Computed values

At the PBE+U level, neutral H at an interstitial site (Hᵢ) in monoclinic potassium chromite (KCrO₂) (space group C2/m) (32-atom cell) shows a calculated widest band gap in the vicinity of the Fermi level of 1.715 eV and a calculated energy gap between occupied and unoccupied states of 1.715 eV. At the DFT-LDA level, 8H-carborundum shows a calculated widest band gap in the vicinity of the Fermi level of 1.743 eV and a calculated energy gap between occupied and unoccupied states of 1.743 eV. In experiments on it, the band gap is 2.86 eV (8H, indirect, exciton gap). According to HSE, Br replacing Se (BrSe) (6-fold site) in a sheet of Sb₄SSe₂Te₃ (1 in 4) (remark: doubtful) has a calculated widest band gap in the vicinity of the Fermi level of 0.633 eV, a total spin magnetic moment of the cell of 0.000 μ_B and a largest single-site spin moment (m_max) of 0.000 μ_B. At the PBE0 level, SrTiO3 (space group P4/mmm) (under +1.5% of biaxial strain in the (001) plane) shows a calculated widest band gap in the vicinity of the Fermi level of 4.019 eV and a calculated energy gap between occupied and unoccupied states of 4.019 eV. Experiment gives unstrained SrTiO3 (cubic perovskite, Pm-3m) a band gap of 3.3 eV (indirect, approximate). According to HSE, a neutral vacant Ga site (VGa) (next to 3 As and 1 P) in trigonal Ga₃AlP₃As (space group P3m1) (32-atom cell) has a calculated widest band gap in the vicinity of the Fermi level of 1.365 eV and a calculated energy gap between occupied and unoccupied states of 0.000 eV. At the DFT-LDA level, F substituting for O (next to 1 Hf) in Pb2HfTiO6 (space group Pmm2) (16.7% F) shows a calculated widest band gap in the vicinity of the Fermi level of 2.294 eV and a calculated energy gap between occupied and unoccupied states of 0.000 eV. At the HSEsol level, a 2D sheet of InGaTe₂ shows a calculated widest band gap in the vicinity of the Fermi level of 1.917 eV and a calculated energy gap between occupied and unoccupied states of 1.917 eV. At the r2SCAN+D3(BJ) level, InGaSSe (space group R3m) shows a calculated widest band gap in the vicinity of the Fermi level of 1.119 eV and a calculated energy gap between occupied and unoccupied states of 1.119 eV. According to rev-vdW-DF2, Bi replacing Cd (BiCd) in trigonal PbCdSSe (space group P3m1) (1 in 9) has a calculated widest band gap in the vicinity of the Fermi level of 0.767 eV and a calculated energy gap between occupied and unoccupied states of 0.000 eV. According to GGA-PBE, Sn substituting for In in K2NaInP2 (space group C2/c) (1 in 4) has a calculated widest band gap in the vicinity of the Fermi level of 0.871 eV and a calculated energy gap between occupied and unoccupied states of 0.000 eV. At the revPBE+D3(BJ) level, a neutral Se-on-Sb antisite (SeSb) in a sheet of diantimony triselenide (Sb₂Se₃) (35-atom cell) shows a calculated widest band gap in the vicinity of the Fermi level of 0.378 eV and a calculated energy gap between occupied and unoccupied states of 0.000 eV. At the GGA-PBE level, GeSi3O8 (space group C2) shows a calculated widest band gap in the vicinity of the Fermi level of 4.827 eV and a calculated energy gap between occupied and unoccupied states of 4.827 eV. At the r2SCAN0 level, a neutral O vacancy (6-fold site) in hexagonal La2O3 (space group P-3m1) (30-atom cell) shows a calculated widest band gap in the vicinity of the Fermi level of 3.985 eV and a calculated energy gap between occupied and unoccupied states of 1.995 eV. Experimentally, undoped La2O3 (P-3m1) has a band gap of 5.4 eV. At the GGA-PBEsol level, S substituting for Se in Y2CdSe4 (space group I41/amd) (1 in 16) shows a calculated widest band gap in the vicinity of the Fermi level of 0.500 eV and a calculated energy gap between occupied and unoccupied states of 0.500 eV. According to DFT-LDA, hexagonal Ga₂AlN₃ (space group P6₃mc) has a calculated widest band gap in the vicinity of the Fermi level of 2.503 eV and a calculated energy gap between occupied and unoccupied states of 2.503 eV. In the lab, Ga2AlN3 (alloy, P63mc) shows a band gap of 4.09 eV (film, photoluminescence peak). According to mBJ, GeSnO4 (space group Cmmm) has a calculated widest band gap in the vicinity of the Fermi level of 2.806 eV and a calculated energy gap between occupied and unoccupied states of 2.806 eV. At the HSE06@PBE level, S replacing Se (SSe) in zinc-blende beryllium selenide (space group F4̄3m) (1 in 27) shows a calculated widest band gap in the vicinity of the Fermi level of 3.446 eV and a calculated energy gap between occupied and unoccupied states of 3.446 eV. In experiments on undoped BeSe (adamantine, F-43m), the band gap is 4.3 eV (300 K). At the PBE0 level, a neutral In vacancy in InGa3Se4 (space group P3m1) (32-atom cell) shows a calculated widest band gap in the vicinity of the Fermi level of 0.223 eV, a calculated energy gap between occupied and unoccupied states of 0.000 eV and a largest single-site spin moment (m_max) of 0.231 μ_B. At the RPBE level, Pb replacing Al (PbAl) in rhombohedral In₂AlGaO₆ (space group R3) (1 in 4) shows a calculated widest band gap in the vicinity of the Fermi level of 0.922 eV and a calculated energy gap between occupied and unoccupied states of 0.000 eV. According to GGA-PBEsol, a neutral Zr-on-Hf antisite (ZrHf) in monoclinic hafnium zirconate (HfZrO₄) (space group P2₁/m) (24-atom cell) has a calculated widest band gap in the vicinity of the Fermi level of 4.160 eV and a calculated energy gap between occupied and unoccupied states of 4.160 eV. At the GGA-PBE level, P substituting for Si (site 1 of 8) in GeSi4 (space group Cm) (1 in 24) shows a calculated widest band gap in the vicinity of the Fermi level of 0.513 eV and a calculated energy gap between occupied and unoccupied states of 0.000 eV. When Si0.8Ge0.2 (alloy, amorphous) is measured, the optical gap is 1.62 eV (film, hydrogenated (a-Si1-xGex:H), glow discharge). At the HSEsol level, GeSi2 (space group P-3m1) shows a calculated widest band gap in the vicinity of the Fermi level of 1.134 eV and a calculated energy gap between occupied and unoccupied states of 1.134 eV. At the AM05+U level, Mg replacing Li (MgLi) in tetragonal LiSr₂CoN₂ (space group P4₂/mnm) (1 in 4) (remark: doubtful: the moment doesn't fit the electron count, so bands are partly filled on this k-mesh) shows a calculated widest band gap in the vicinity of the Fermi level of 0.479 eV and a calculated energy gap between occupied and unoccupied states of 0.000 eV. At the HSEsol level, Rb substituting for Cs in cubic perovskite CsCdF3 (space group Pm-3m) (1 in 8) shows a calculated widest band gap in the vicinity of the Fermi level of 5.231 eV and a calculated energy gap between occupied and unoccupied states of 5.231 eV. At the PBE0@PBE level, monoclinic InAlN₂ (space group Cm) shows a calculated widest band gap in the vicinity of the Fermi level of 2.917 eV and a calculated energy gap between occupied and unoccupied states of 2.917 eV. When Al0.5In0.5N (alloy, wurtzite, P63mc) is measured, the optical gap is 2.56 eV (film, sputtered on sapphire, degenerate n-type 10^20-10^21 cm-3, Burstein-Moss shifted). According to GGA-PBE, Si substituting for Sb (next to 2 Se and 4 Te) in a sheet of Sb4SeTe5 (1 in 8) (remark: doubtful: the moment doesn't fit the electron count, so bands are partly filled on this k-mesh) has a calculated widest band gap in the vicinity of the Fermi level of 0.389 eV and a calculated energy gap between occupied and unoccupied states of 0.000 eV. According to PBE+D3(BJ), Bi replacing Sn (BiSn) (site 3 of 3) in orthorhombic Sn₃GeO₈ (space group Pmmm) (1 in 6) (remark: doubtful: the moment doesn't fit the electron count, so bands are partly filled on this k-mesh) has a calculated widest band gap in the vicinity of the Fermi level of 0.961 eV and a calculated energy gap between occupied and unoccupied states of 0.000 eV. According to HSE, tetragonal MnFe₂Al (space group I4/mmm) has a calculated widest band gap in the vicinity of the Fermi level of 0.241 eV, a calculated energy gap between occupied and unoccupied states of 0.241 eV and a largest single-site spin moment (m_max) of 3.069 μ_B. According to PBE0@PBE, spinel CdIn2O4 (space group Fd-3m) has a calculated widest band gap in the vicinity of the Fermi level of 2.984 eV and a calculated energy gap between occupied and unoccupied states of 2.984 eV. At the HSE06@PBE level, Al replacing Ga (AlGa) (next to 1 Ga and 3 Se) in trigonal InGa₃TeSe₃ (space group P3m1) (1 in 12) shows a calculated widest band gap in the vicinity of the Fermi level of 0.886 eV and a calculated energy gap between occupied and unoccupied states of 0.886 eV. According to B3LYP, trigonal Ga₅AlAs₅Sb (space group P3m1) has a calculated widest band gap in the vicinity of the Fermi level of 0.665 eV and a calculated energy gap between occupied and unoccupied states of 0.665 eV. According to GGA-PBE, a neutral vacant S site (VS) (site 3 of 4) in monoclinic Li₄GeSiS₆ (space group Cm) (36-atom cell) has a calculated widest band gap in the vicinity of the Fermi level of 1.886 eV and a calculated energy gap between occupied and unoccupied states of 1.886 eV.